DFT results

formula; symmetry; system; functional; remark; result; lab value
tetragonal YbSbO₄; I4₁/amd, No. 141; -; r2SCAN; -; Debye temperature (elastic) 379.1 K; -
tetragonal GaCo₂Nb₂Sb; I4̄2d, No. 122; -; PBEsol; -; mean atomic volume 16.1 Å³/atom; -
rhombohedral ZnCaAsI; R3̄m, No. 166; +5.4% shear strain between [1-100] and [0001]; LDA; -; electron effective mass m* 0.14 m₀; -
rhombohedral NiPtZr₃Hf₃; R3, No. 146; -; r²SCAN+rVV10; -; enthalpy of formation -0.30 eV/atom; -
orthorhombic AlInSbAs; Pmm2, No. 25; -; MACE-MPA-0 (machine-learned potential); -; mean atomic volume 29.4 Å³/atom; -
hexagonal MgCaPH; P6₃mc, No. 186; -; MS-B86bl; -; enthalpy of formation -0.81 eV/atom; -
ZnAuSb; P63mc; +1.5% biaxial strain in the (0001) plane; PBEsol; doubtful; ΔE vs. the undeformed cell 0.904 meV atom⁻¹; -
monoclinic Cd₃AsCl₃; Pm, No. 6; -; vdW-DF3-opt2; -; mean atomic volume 29.6 Å³/atom; Cd3AsCl3 (Pnma): volume 26.93 Å³/atom (diffraction)
orthorhombic TaLiO₃; Cmmm, No. 65; -; N12-SX; -; electron effective mass m* 0.53 m₀; -
anti-CdI2-type Ti₂O; -; +0.5% uniaxial strain along [0001]; r2SCAN; -; "mean density of states in a window of roughly ±0.2 eV centred on E_F 0.329 states/eV per atom; mean Fermi velocity ⟨v_F⟩ 4.192 10⁵ m/s; ΔE vs. the undeformed cell 0.293 meV atom⁻¹; uniaxial stress (+ tensile, − compressive) 1.580 GPa"; -
monoclinic MnS₆F₂; C2/m, No. 12; spins alternating (001) planes; DD-r²SCANH; -; calculated band gap 3.01 eV; -
Nb2NiAl3; P63/mmc; -2.4% biaxial strain in the (10-10) plane; HSE06; -; calculated band gap 0.00 eV; -
Rb2VSeCl5; I4mm; -; LDA; -; calculated direct gap E_g,dir 0.590 eV; -
Bi2MoO6; Aea2; -; PBEsol; doubtful; electron effective mass m* 1.48 m₀; -
Sc2In3AlN6; P3m1; +3.6% biaxial strain in the (0001) plane; PET-MAD-S 1.6 (machine-learned potential); -; mean atomic volume 12.0 Å³/atom; -
tetragonal GaAlPd₅Ca; I4mm, No. 107; -; r2SCAN; -; enthalpy of formation -0.75 eV/atom; -
trigonal Re₂Se₃Te; P3m1, No. 156; -; r²SCAN+rVV10; -; mean density of states in a window of roughly ±0.2 eV centred on E_F 0.976 states/eV per atom; -
rhombohedral Ni₉YLa₂; R3̄m, No. 166; -; r2SCAN; -; mean atomic volume 14.7 Å³/atom; -
D022-Al₃Mg; -; -; SCAN; -; "mean density of states in a window of roughly ±0.2 eV centred on E_F 0.365 states/eV per atom; mean Fermi velocity ⟨v_F⟩ 12.62 10⁵ m/s"; -
triclinic Si₂S₃Se; P1, No. 1; P1 order; PET-OMat-S (machine-learned potential); doubtful: it includes the strain energy of another functional's geometry; enthalpy of formation -0.61 eV/atom; -
monoclinic Zn₂CdMgO₄; Pm, No. 6; +1% biaxial strain in the (010) plane; PBEsol; without LO-TO splitting; highest phonon wavenumber at q = 0 (without LO–TO splitting) 577 cm⁻¹; -
trigonal Sr₃Ga₃Ge₂TaO₁₄; P321, No. 150; -; PBEsol; -; static dielectric constant ε_0 16.0; -
trigonal V₄Se₇S; P3m1, No. 156; spins ferromagnetic; optB88-vdW; -; calculated band gap 0.00 eV; -
orthorhombic WTeO₆; Cmmm, No. 65; -1.6% biaxial strain in the (100) plane; r2SCAN; -; "a-axis length 7.353 Å; b-axis length 12.47 Å; c-axis lattice parameter 7.447 Å; density 5.944 g/cm^3; average nearest-neighbor distance ⟨d_NN⟩ 1.874 Å; min. O–1NN distance 1.857 Å"; -
orthorhombic Ni₅Mn; Imm2, No. 44; -; PBEsol; not the ground state; mean atomic volume 10.6 Å³/atom; -
hexagonal NpCl₃; P6₃/m, No. 176; +1.5% uniaxial strain along [0001]; PBEsol; -; magnetization M 1.00 Bohr magnetons per atom; -
monoclinic Ge₃Si; P2₁/m, No. 11; -; CHGNet 0.3.0 (machine-learned potential); without LO-TO splitting; highest phonon wavenumber at q = 0 (without LO–TO splitting) 415 cm⁻¹; -
MoNi4; I4/m; -1% biaxial strain in the (110) plane; PBEsol; -; "mean density of states in a window of roughly ±0.2 eV centred on E_F 0.997 states/eV per atom; ΔE vs. the undeformed cell 2.739 meV atom⁻¹; average of the two in-plane principal stresses (tension taken as positive) -3.859 GPa"; -
monoclinic Al₄Ga₂P₃As₃; Pm, No. 6; -1.5% biaxial strain in the (001) plane, other dimensions held; r2SCAN; -; calculated direct gap E_g,dir 1.613 eV; -
Ti5Ga; Cmmm; -; HSE06; -; lowest zone-center optical phonon frequency (negative if imaginary) 154.9 cm⁻¹; -
trigonal SrGe₂Te₃; P3̄m1, No. 164; -; r²SCAN+rVV10; -; enthalpy of formation -0.61 eV/atom; -
orthorhombic MoW₂NbS₈; Pmm2, No. 25; -; HSE06+D3(BJ); doubtful: it includes the strain energy of another functional's geometry; enthalpy of formation -1.05 eV/atom; -